According to r2SCAN+U, SrMnSi2O6 (C2/c) has a magnetic moment of 0.00 μB per atom. At the r2SCAN+rVV10 level, Tl2HgSnSe4 (I-42m) shows a formation energy per atom of -0.44 eV per atom. According to r2SCAN meta-GGA, Br3Cl2Ho5O5 (P4/n) (remark: 4f moments left out) has a magnetic moment of 0.00 μB per atom. According to r2SCAN meta-GGA, Cl2O4Sr (Ccce) has a magnetic moment of 0.00 μB per atom. According to r2SCAN meta-GGA, AlInSc2 (Fm-3m) has a magnetic moment of 0.00 μB per atom. According to r2SCAN+U, O4TcTi (Cmmm) has a maximum local magnetic moment of 1.60 Bohr magnetons, a μ_0M of 0.00 T and a min(E_non-FM) − E_FM of -131 meV per magnetic atom. According to r2SCAN meta-GGA, LiAl5P4Te2 (Pmc21) has a formation energy per atom of -0.74 eV per atom. Experimentally, BaCeO3 (tetragonal) has a density of 6.363 g/cm³. According to DFT (PBE), rhombohedral BaCeO3 (R-3c) has a density ρ of 6.20 g/cm3, an energy above the lowest-energy combination of other phases of -35 meV atom⁻¹ and a cohesive energy of 6.29 eV per atom. At the r2SCAN meta-GGA level, LiNbO3-type FeGaO3 (R3c) shows an average volume per atom of 9.8 Å³ per atom. According to r2SCAN meta-GGA, AgO3Pd (Im-3) has a formation energy per atom of -0.29 eV per atom. According to r2SCAN meta-GGA, GeLi2O6W (Pnn2) has a magnetic moment of 0.00 μB per atom. At the r2SCAN meta-GGA level, MnO5Sr4 (R-3m) shows a calculated band-gap energy of 2.32 eV. At the r2SCAN meta-GGA level, B2CuLi3 (P3m1) shows an average volume per atom of 12.4 Å³ per atom. According to r2SCAN meta-GGA, Ti2B2C (P63/mmc) has a magnetic moment of 0.00 μB per atom. In the lab, Li2O3Si (Cmc21) shows a density of 2.52 g/cm³. According to r2SCAN0, Li2O3Si (Cmc2_1) has a calculated smallest valence-to-conduction band separation at the same k-point of 8.82 eV, a density ρ of 2.60 g/cm3 and an energy above the lowest-energy combination of other phases of -41 meV atom⁻¹. At the a learned potential (on structures that it relaxed and DFT didn't) level, Li4O4Si (Cmcm) (ion: Li, by: vacancy, directions: 1) shows a ML-potential V_Li hopping barrier E_mig for the easiest percolating pathway of 0.28 eV. According to DFT (PBE), GaMn3Rh3Si2 (P-62m) has a density ρ of 7.75 g/cm3, an energy above the lowest-energy combination of other phases of 112 meV atom⁻¹, a cohesive energy of 4.95 eV per atom and a density of states at the Fermi level of 0.47 per eV per atom. According to r2SCAN meta-GGA, GaMnY (Imma) has a magnetic moment of 0.00 μB per atom. According to r2SCAN+rVV10, Se5Te4 (P3m1) has an average volume per atom of 28.4 Å³ per atom. According to r2SCAN meta-GGA, O6Re2W (Pbcn) has a rigidity modulus of 162 GPa and a Young's modulus of elasticity of 408 GPa. According to r2SCAN meta-GGA, Li3Ni4CrO8 (C2/m) has a magnetic moment of 0.31 μB per atom. According to r2SCAN meta-GGA, CaCu2Sr (Amm2) has a density ρ of 4.07 g/cm3, an energy above the lowest-energy combination of other phases of 32 meV atom⁻¹, a cohesive energy of 2.98 eV per atom and a density of states at the Fermi level of 0.56 per eV per atom. According to r2SCAN+U, Fe2O6Y (P-31m) has a magnetic moment of 0.00 μB per atom. In experiments on Cl3MnRb (phase not stated), the ordered moment is 3.9 μB (for Mn, 4.2 K, from (100)+(003)+(101) magnetic lines, neutron diffraction). At the r2SCAN+U level, Cl3MnRb (P6_3/mmc) shows a maximum local magnetic moment of 4.47 Bohr magnetons, a μ_0M of 0.00 T and a min(E_non-FM) − E_FM of -28 meV per magnetic atom. At the r2SCAN meta-GGA level, Ag3CsTe2 (P-3m1) shows an average volume per atom of 29.8 Å³ per atom. At the HSE06 hybrid DFT level, TiSiO4 (F-43m) shows a calculated smallest valence-to-conduction band separation at the same k-point of 6.19 eV, a density ρ of 1.91 g/cm3 and an energy above the lowest-energy combination of other phases of 36 meV atom⁻¹. At the r2SCAN meta-GGA level, Al2CoNi3 (P-3m1) shows an average volume per atom of 11.3 Å³ per atom. At the r2SCAN+rVV10 level, P2S6Zn2 (C2) shows a magnetic moment of 0.00 μB per atom. At the DFT (PBE) level, BaCl6Mn (R-3) shows a maximum local magnetic moment of 2.73 Bohr magnetons, a μ_0M of 0.00 T and a min(E_non-FM) − E_FM of -0.9 meV per magnetic atom. According to DFT (PBE), RbScO2 (R-3m) has a rigidity modulus of 58 GPa and a Young's modulus of elasticity of 144 GPa. When PtTi (Pm-3m) is measured, the volume is 16.26 Å³/atom (diffraction). At the r2SCAN meta-GGA level, B19 PtTi shows an average volume per atom of 15.4 Å³ per atom. According to r2SCAN+rVV10, francisite (BiClCu3O8Se2) (remark: the magnetic order is undecided) has a magnetic moment of 0.20 μB per atom.